Computed values

## orthorhombic dibarium silicate (Pnma, #62)
HSEsol results
unit cell dimension a: 7.434 Å
b: 5.735 Å
c: 10.156 Å
observed: a = 7.507, b = 5.811, c = 10.22 Å (powder XRD, on the paper's own axes)

## orthorhombic ZnGeN2 (Pna21)
revTPSS results
unit cell dimension a: 5.480 Å
b: 6.467 Å
c: 5.221 Å
observed: a = 5.454, b = 6.441, c = 5.194 Å (diffraction, on the paper's own axes)

## zinc monoselenide (ZnSe)
r2SCAN-L results
unit cell dimension a: 5.681 Å
observed: a = 5.669 Å (300 K)

## khatyrkite (copper dialuminide)
rVV10 results
unit cell dimension a: 6.098 Å
c: 4.843 Å
observed: a = 6.067, c = 4.877 Å (theta, tetragonal, diffraction)

## orthorhombic GaS9SbTb4 (Aea2, #41)
BEEF-vdW results
unit cell dimension a: 13.645 Å
b: 14.016 Å
c: 14.238 Å
observed: a = 13.53, b = 13.85, c = 14.05 Å (293 K, diffraction, on the paper's own axes)

## orthorhombic silver(I) iodate (AgIO3) (Pca2_1, #29)
BEEF-vdW results
remark: it relaxed far from the starting structure
unit cell dimension a: 15.577 Å
b: 7.440 Å
c: 6.050 Å
observed: a = 15.17, b = 7.265, c = 5.786 Å (diffraction, on the paper's own axes)

## hexagonal AlN3Ti4 (P6_3/mmc, #194)
SCAN results
unit cell dimension a: 2.976 Å
c: 23.347 Å
observed: a = 2.988, c = 23.372 Å (Rietveld refinement of neutron and X-ray powder diffraction)

## BaTm2ZnO5 (Pnma)
LDA results
unit cell dimension a: 11.975 Å
b: 5.551 Å
c: 6.849 Å
observed: a = 12.258, b = 5.684, c = 7.01 Å (diffraction, on the paper's own axes)

## orthorhombic Ag2GeS3 (Cmc2_1, #36)
B3LYP results
unit cell dimension a: 12.222 Å
b: 7.192 Å
c: 6.578 Å
observed: a = 11.791, b = 7.079, c = 6.344 Å (diffraction, on the paper's own axes)

## AgBiP2S6 (P-1)
vdW-DF3-opt2 results
unit cell dimension a: 6.399 Å
b: 7.150 Å
c: 9.555 Å
α: 92.02 deg
angle β between lattice vectors a and c: 91.60 deg
unit-cell parameter γ: 95.29 deg
observed: a = 6.383, b = 7.144, c = 9.537 Å (single crystal, 298 K, single-crystal X-ray diffraction, on the paper's own axes)

## orthorhombic lanthanum indium oxide
MS2 results
unit cell dimension a: 5.939 Å
b: 8.245 Å
c: 5.714 Å
observed: a = 5.932, b = 8.214, c = 5.718 Å (powder XRD, on the paper's own axes)

## hcp elemental cadmium
optB86b-vdW results
unit cell dimension a: 2.988 Å
c: 5.594 Å
observed: a = 2.98, c = 5.63 Å (hcp, 298 K)

## bixbyite lanthanum sesquioxide
PBE results
unit cell dimension a: 11.404 Å
observed: a = 11.4 Å (C-rare earth (bixbyite), not the stable form)

## LaCu2 (P6/mmm)
BLYP results
unit cell dimension a: 4.401 Å
c: 3.984 Å
observed: a = 4.345, c = 3.819 Å (diffraction)

## niobium tin carbide MAX phase
AM05 results
unit cell dimension a: 3.223 Å
c: 13.771 Å
observed: a = 3.24, c = 13.8 Å (MAX phase)

## monoclinic Cu3KS2 (C2/m, #12)
MS2 results
unit cell dimension a: 14.380 Å
b: 3.839 Å
c: 8.243 Å
angle β between lattice vectors a and c: 112.73 deg
observed: a = 14.773, b = 3.946, c = 8.182 Å (single crystal, X-ray diffraction, on the paper's own axes)